First-principles data

| crystal | space group | system | theory | remark | computed energy band gap [eV] | lab value |
|---|---|---|---|---|---|---|
| Zr3NiLiCuAl3 | #190 | at a pressure of 12 GPa | DFT-HSE06 | - | 0.00 | - |
| MgIn2SnO6 | #164 | - | HSE06+D3 | - | 1.53 | - |
| Ba5Hf4S13 | #139 | - | DFT-HSE06 | - | 1.34 | - |
| Cs3H2F | #71 | - | GW (G₀W₀@PBEsol) | - | 4.96 | - |
| tetragonal Cu2CdGeSe4 | - | biaxial ε∥ = -1.5%, (100) plane | DFT-HSE06 | - | 0.93 | unstrained Cu2CdGeSe4 (α, stannite type, I-42m): band gap 1.29 eV |
| Ruddlesden–Popper Sr3Ti2O7 | - | biaxial ε∥ = -1.5%, (110) plane | DFT-HSE06 | - | 3.41 | unstrained Sr3Ti2O7 (layered perovskite, I4/mmm): band gap 3.2 eV |
| Mn2Co5 | R-3m | - | DFT-r2SCAN | - | 0.00 | - |
| NaLi3Au4Br8 | R-3m | +1.2% biaxial strain in the (0001) plane | DFT-PBEsol | - | 2.55 | - |
| KAgC2N2 | #166 | - | DFT-HSE06 | - | 4.65 | - |
| CsAgAu2Se2 | P-1 | - | DFT-HSE06 | - | 2.58 | - |
| IrNi3Cu4 | Cmm2 | - | PBEsol+DMFT | - | 0.00 | - |
| ordered Sn0.5Ge0.5Pb2 | #164 | at a pressure of 1 GPa | DFT-HSE06 | - | 0.00 | - |
| GeAsSe | #52 | biaxial ε∥ = +0.75%, (001) plane | rev-vdW-DF2 | - | 1.11 | - |
| V2Pb | I4/mmm | on the lattice of V2Sn | DFT (LDA) | - | 0.00 | - |
| CdZr3Se | #63 | - | DFT-HSE06 | - | 0.00 | - |
| BaSrZn6In | P3m1 | - | DFT-PBEsol | - | 0.00 | - |
| C2N2O6S2 | C2/c | at 6 GPa | rVV10 | - | 3.55 | - |
| ordered In0.75Al0.25Sb0.25P0.5As0.25 | #46 | - | PBE0 | - | 1.40 | - |
| B3NP2 | P3m1 | - | B3LYP | - | 2.52 | - |
| CsCl-type FeSi | - | -1.5% uniaxial strain parallel to [001] | DFT-PBEsol | - | 0.00 | unstrained FeSi (cubic B20, P213): band gap 0.07 eV (single crystal, 10 K, infrared reflectivity with Kramers-Kronig analysis) |
| Pb2ZnO2Cl2 | #12 | lattice fixed to that of Sn2ZnO2Cl2 | TASK | - | 4.04 | - |
| Cu3AsS4 | #25 | - | DFT-PBEsol | doubtful: it relaxed to a cell whose proportions differ from the given one's by over 8% | 0.00 | Cu3AsS4 (enargite, Pmn21): band gap 1.3 eV |
| In4Al2P5As | #156 | lattice fixed to that of In4Ga2P5As | GW (G₀W₀@r²SCAN) | - | 1.56 | - |
| Na4SrCSe | P-6m2 | - | DFT (LDA) | - | 0.00 | - |